First-principles data

hexagonal C1 Mg1 Ti2 (P63/mmc) by DFT (PBEsol) -> volume 15 Å³/atom
tetragonal Ru3 Si2 Zn1 (P4/mmm) by PET-MAD-S 1.6 (machine-learned potential) -> volume 13 Å³/atom
monoclinic C4 Si1 Ti2 W1 (Cm) by PET-MAD-S 1.6 (machine-learned potential) -> volume 12 Å³/atom
Ba3CaRh8In4 (R-3m) by SevenNet-l3i5 (machine-learned potential) -> volume 25 Å³/atom
cubic Mo6 Ni1 Rh1 (Pm-3) by OFR2 -> volume 15 Å³/atom
MgAs2 (Pna21) by hybrid DFT (HSE06) -> volume 27 Å³/atom
monoclinic Al4 In2 Se1 Te5 (Cm) by PET-OMAD-S+D3(BJ) (machine-learned potential) -> volume 29 Å³/atom
HfTiTeS2Se (P1) by r2SCAN+D3(BJ) -> volume 24 Å³/atom
monoclinic Ge3 Sc2 Si3 (C2/m) by DFT (r2SCAN) -> volume 18 Å³/atom
tetragonal Cu1 Mg1 Se4 Zn2 (I-42m) by DFT (r2SCAN) -> volume 23 Å³/atom
luzonite AlGa3As4 (P-43m) by GFN1-xTB (tight binding) -> volume 23 Å³/atom
orthorhombic Cd1 Hg6 S6 Se1 (Imm2) by DFT (PBEsol) -> volume 26 Å³/atom
HfTiS2Se2 (Pm) by HSE06+D3 -> volume 22 Å³/atom
IrP2 (P21/c) by PET-OMAD-S (machine-learned potential) -> volume 15 Å³/atom
orthorhombic Cs2 Se1 Te2 (Cmc21) by hybrid DFT (HSE06) -> volume 47 Å³/atom
orthorhombic Au3 Lu1 (Pmmn) by hybrid DFT (HSE06) -> volume 19 Å³/atom
LuInTe2 (Cm) by PET-OMAD-S (machine-learned potential) -> volume 31 Å³/atom
cubic P1 Pu1 (Fm-3m) by PET-OMat-S (machine-learned potential) -> volume 23 Å³/atom [experimental value: volume = 22.71 Å³/atom (diffraction)]
monoclinic Al5 As1 P4 (Cm) by DFT (PBEsol) -> volume 21 Å³/atom
Ta3WRu2 (P4/mmm) by DFT (PBEsol) -> volume 16 Å³/atom
rhombohedral Mo4 S1 Se7 (R3m) by HSE06+D3 -> volume 20 Å³/atom
NbWS4 (Cm) by r2SCAN+D3(BJ) -> volume 18 Å³/atom
orthorhombic Ca1 Sn2 Te3 (Immm) by hybrid DFT (HSE06) -> volume 33 Å³/atom
Na2CN2 (C2/m) by DFT (PBEsol) -> volume 13 Å³/atom